Simulation summary

| crystal | space group | case | functional | remark | result | measured |
|---|---|---|---|---|---|---|
| La3Y2Ta2O12 | No. 8 | - | r2SCAN+D3(BJ)-ATM | - | formation energy -3.59 eV per atom | - |
| SrCaY2Au4Zn4 | No. 12 | +2.4% isotropic strain within the (001) plane | MACE-MPA-0 (machine-learned potential) | - | energy relative to the unstrained cell 6.348 meV/atom; mean in-plane stress, positive in tension 1.826 GPa | - |
| chalcopyrite AgAlS2 | I-42d | -2% uniaxial strain along [001] | PBEsol | - | lowest optical phonon at the zone centre (negative if imaginary) 32.74 cm⁻¹; mean electronic relative permittivity 6.151; long-wavelength refractive index (mean over directions) 2.480; birefringence (extraordinary less ordinary index) -0.092 | unstrained AgAlS2 (chalcopyrite, I-42d): refractive index = 2.3 |
| CsZnAs | No. 129 | - | LDA | - | lowest optical phonon at the zone centre (negative if imaginary) 47.42 cm⁻¹ | - |
| CdZn5S5Se | No. 156 | - | r2SCAN-L | - | mean electron effective mass 0.18 electron masses | - |
| BaCd2Sb | P4mm | - | PBEsol | - | resistivity times mean free path, ρλ (mean over directions) 24.53 10⁻¹⁶ Ω m²; resistivity times mean free path, ρλ (in the basal plane) 26.28 10⁻¹⁶ Ω m²; resistivity times mean free path, ρλ (along c) 21.65 10⁻¹⁶ Ω m²; Poisson's ratio (Hill average) 0.410; longitudinal speed of sound in a polycrystal 2.565 km/s; transverse speed of sound in a polycrystal 1.003 km/s | - |
| NaBiTe2 | No. 166 | - | r2SCAN | - | density 6.125 g/cm³; mean distance to the nearest neighbour 3.183 Å; lattice constant a 4.483 Å; lattice constant c 22.76 Å; mean distance from the Te site to its 6 nearest neighbours 3.210 Å | - |
| ScAl2N3 | No. 119 | - | r2SCAN | - | lattice constant a 3.202 Å; lattice constant c 13.70 Å; density 3.333 g/cm³; mean distance to the nearest neighbour 1.942 Å; shortest distance from N to its first shell of neighbours 1.914 Å; longest distance from N to its first shell of neighbours 2.075 Å | - |
| silver selenogallate | No. 122 | constrained to the AgGaS2 lattice | PBE0 | - | calculated band gap 2.50 eV | unstrained AgGaSe2 (I-42d): band gap = 1.8 eV |
| delafossite LaCuO2 | No. 166 | uniaxial [11-20] strain of +2% | r2SCAN | - | calculated smallest direct gap 2.675 eV | - |
| Ca2Ge3O8 | No. 12 | - | rigid-ion Morse (force field) | - | volume 11.8 Å³ per atom | - |
| GeSi4C4Sn | I-4 | - | r2SCAN | - | calculated smallest direct gap 1.457 eV | - |
| zinc telluride | No. 216 | strained +2.25% in shear between [110] and [001] | PET-OMAD-S (machine-learned potential) | - | mean lattice thermal conductivity at 300 K 23.13 W/(m K); mean lattice thermal conductivity at 300 K with a single isotope of each element 24.13 W/(m K) | unstrained ZnTe (F-43m): thermal conductivity = 18 W/(m K) (300 K) |
| CrIr3 | No. 221 | +1.5% isotropic strain within the (110) plane | r2SCAN | without LO-TO splitting | highest zone-center phonon frequency 203 cm⁻¹ | - |
| Ag6N2O6SeS | No. 146 | - | PBEsol | - | transverse speed of sound in a polycrystal 1.213 km/s; elastic Debye temperature 168.2 K | - |
| Be2HgZnSe4 | P3m1 | - | HSE06 | - | calculated band gap 1.47 eV | - |
| ScGaAl2N4 | No. 111 | uniaxial [001] strain of -3% | HSE06 | - | calculated band gap 4.35 eV | - |
| Ag2Sb2O7 | No. 12 | - | r2SCAN+rVV10 | - | formation energy -0.85 eV per atom | - |
| calcium wolframate | No. 88 | - | HSE06 | - | volume 13.2 Å³ per atom | volume = 13.04 Å³/atom (298 K, diffraction) |
| VGeP | I4mm | - | PET-OMAD-S (machine-learned potential) | - | formation energy -0.44 eV per atom | - |
| TaZrMo2P4 | No. 25 | - | HSE06 | - | lowest optical phonon at the zone centre (negative if imaginary) 118.8 cm⁻¹ | - |
| FePd2Cu | P4/mmm | +1.5% uniaxial strain along [001] | PBEsol+SOC | - | calculated band gap 0.00 eV | - |
| AgCr4NiS8 | F-43m | - | PBEsol | doubtful | volume 16.5 Å³ per atom | - |
| MgLaNO | No. 26 | - | r2SCAN | - | mean electron effective mass 0.38 electron masses | - |